Simulation summary

[PBEsol] ordered In0.5Ga0.5P (Cmmm) (remark: without LO-TO splitting): highest zone-center phonon frequency = 375 cm-1; vs lab value: In0.5Ga0.5P (alloy, F-43m): highest zone-centre phonon = 372 cm⁻¹ (infrared transmission)
[r²SCAN] Be3Cd3Se4Te2 (P3m1) (remark: without LO-TO splitting): highest zone-center phonon frequency = 544 cm-1
[LDA] ordered GeS0.5Te1.5 (Cm) (remark: without LO-TO splitting): highest zone-center phonon frequency = 369 cm-1
[PBEsol] BaFe2C2 (I4/mmm), +3% biaxial strain in the (001) plane, other dimensions held (remark: without LO-TO splitting): highest zone-center phonon frequency = 583 cm-1
[PBEsol] tetragonal Fe2B (I4/mcm), at 4 GPa (remark: without LO-TO splitting): highest zone-center phonon frequency = 598 cm-1
[LDA] RhAlI6 (C2) (remark: without LO-TO splitting): highest zone-center phonon frequency = 272 cm-1
[r²SCAN] NY2 (R-3m), lattice fixed to that of In2N (remark: without LO-TO splitting): highest zone-center phonon frequency = 451 cm-1
[HSE06] NiPdSn4 (P4/mmm), at a pressure of 6 GPa (remark: without LO-TO splitting): highest zone-center phonon frequency = 198 cm-1
[PBEsol] Ca4MgTe5 (Immm), (001)-plane biaxial strain: +1% (remark: without LO-TO splitting): highest zone-center phonon frequency = 213 cm-1
[PBEsol] SrCuAsF (P4/nmm), +2.25% shear strain between [100] and [001] (remark: without LO-TO splitting): highest zone-center phonon frequency = 289 cm-1
[PBEsol] LaCuSb (I41md) (remark: without LO-TO splitting): highest zone-center phonon frequency = 224 cm-1
[PET-MAD-S 1.6 (machine-learned potential)] Bi2Mg2Sr (P-3m1) (remark: without LO-TO splitting): highest zone-center phonon frequency = 231 cm-1
[r²SCAN] F6PdSr (Fm-3m), (001)-plane biaxial strain: +1% (remark: without LO-TO splitting): highest zone-center phonon frequency = 611 cm-1
[PBEsol] BMg3N3 (P4/mmm) (remark: without LO-TO splitting): highest zone-center phonon frequency = 1744 cm-1
[MACE-MPA-0 (machine-learned potential)] BiBrCa4Te2 (I4/mmm), at a pressure of 2 GPa (remark: without LO-TO splitting): highest zone-center phonon frequency = 186 cm-1
[r²SCAN] HfMo2Pt2Ti3 (I4mm), (110)-plane biaxial strain: -1.2% (remark: without LO-TO splitting): highest zone-center phonon frequency = 307 cm-1
[r2SCAN+D3(BJ)] ordered Mg0.75Cd0.25O (Pmmm) (remark: without LO-TO splitting): highest zone-center phonon frequency = 599 cm-1
[PBEsol] S2Si (P6_322) (remark: without LO-TO splitting): highest zone-center phonon frequency = 617 cm-1; vs lab value: S2Si (bulk chain structure of edge-sharing tetrahedra, Ibam): highest zone-centre phonon = 630 cm⁻¹ (Raman)
[PBEsol] RhSnSr (P4/nmm) (remark: without LO-TO splitting): highest zone-center phonon frequency = 195 cm-1
[PBEsol] ZrAu2Al (P63/mmc) (remark: without LO-TO splitting): highest zone-center phonon frequency = 288 cm-1
[MACE-MPA-0 (machine-learned potential)] AgAlO8Se2 (C2/m) (remark: without LO-TO splitting): highest zone-center phonon frequency = 860 cm-1
[HISS] rock-salt InAs (Fm-3m), -1.5% uniaxial strain along [110] (remark: without LO-TO splitting): highest zone-center phonon frequency = 115 cm-1; vs lab value: unstrained InAs (F-43m): highest zone-centre phonon = 216.3 cm⁻¹ (Raman line scan)
[MACE-MPA-0+D3(BJ) (machine-learned potential)] Cd5HgSe4Te2 (P3m1), uniaxially strained by +3% along [11-20] (remark: without LO-TO splitting): highest zone-center phonon frequency = 181 cm-1
[PBEsol] MgSe3Te2Zn4 (R3m) (remark: without LO-TO splitting): highest zone-center phonon frequency = 284 cm-1
[r²SCAN] CsN2V (Fd-3m) (remark: without LO-TO splitting): highest zone-center phonon frequency = 1036 cm-1
[rVV10] BiGe2S5Sb (R3m) (remark: without LO-TO splitting): highest zone-center phonon frequency = 269 cm-1
[HSEsol] CaF6Re (R-3), +2% (11-20) biaxial strain, out-of-plane dimension fixed (remark: without LO-TO splitting): highest zone-center phonon frequency = 669 cm-1
[r²SCAN] H4Na4S3Te (Cm) (remark: without LO-TO splitting): highest zone-center phonon frequency = 4309 cm-1
[PET-OMat-S (machine-learned potential)] CuGaTa4 (I422) (remark: without LO-TO splitting): highest zone-center phonon frequency = 277 cm-1
[PET-OMAD-S (machine-learned potential)] Mg3S5Se2Zn4 (R3m) (remark: without LO-TO splitting): highest zone-center phonon frequency = 396 cm-1
[HSEsol] W2RuN (P-6m2) (remark: without LO-TO splitting): highest zone-center phonon frequency = 549 cm-1
[HSE06] IrO4Pd (Cmmm), (001)-plane biaxial strain: +1.5% (remark: without LO-TO splitting): highest zone-center phonon frequency = 726 cm-1